Simulation summary

[PBEsol+SOC] rhombohedral SrZrO3 (R3c): theoretical Eg (direct) = 3.777 eV
[DFT-PBEsol] trigonal AgSnGaF6 (P312), under biaxial strain of -2% in the (11-20) plane: theoretical Eg (direct) = 2.522 eV
[DFT-HSE06] hexagonal YTlSe2 (P63/mmc), under biaxial strain of +1% in the (0001) plane: theoretical Eg (direct) = 2.744 eV
[DFT-HSE06] trigonal Ba2SeH2 (P-3m1), under 8 GPa pressure: theoretical Eg (direct) = 2.861 eV
[DFT-HSE06] Zn2Sn2S3Se (R3m): theoretical Eg (direct) = 1.003 eV
[CAM-B3LYP] Rb2TiBr4I2 (C2/m): theoretical Eg (direct) = 5.239 eV
[GW (G0W0@HSE06)] hexagonal LiTaSe2 (P-6m2): theoretical Eg (direct) = 2.143 eV
[r2SCAN0] scheelite-type CaMoO4 (I41/a), uniaxial strain ∥ [110]: -1.5%: theoretical Eg (direct) = 6.081 eV; vs observed: unstrained CaMoO4 (tetragonal scheelite, I41/a): band gap = 3.79 eV (powder, UV-vis diffuse reflectance)
[DFT-HSE06] rhombohedral ordered CdS0.2Se0.8 (R3m): theoretical Eg (direct) = 1.511 eV, orientationally averaged effective hole mass (harmonic average) = 0.300 m_0
[DD-RSH-CAM] orthorhombic SrO2 (Immm), lattice parameters set to CaO2 values: theoretical Eg (direct) = 6.670 eV
[GW (G0W0@r2SCAN)] monoclinic LaAuTe2 (C2/m): theoretical Eg (direct) = 1.492 eV
[DFT-HSE06] tetragonal Fr2KBiH2F4 (I4/mmm): theoretical Eg (direct) = 3.414 eV, orientationally averaged effective hole mass (harmonic average) = 1.015 m_0
[DFT-HSE06] Ga2Te3 (P21/m): theoretical Eg (direct) = 0.552 eV
[DFT-HSE06] cubic MgZrIrAl (F-43m): theoretical Eg (direct) = 2.030 eV
[DFT-r2SCAN] rhombohedral Cs2Rb2BeAsP (R3m), under biaxial strain of +1.5% in the (0001) plane: theoretical Eg (direct) = 1.283 eV
[AM05] orthorhombic ordered Sc0.625In0.375N (Pmmm): theoretical Eg (direct) = 0.793 eV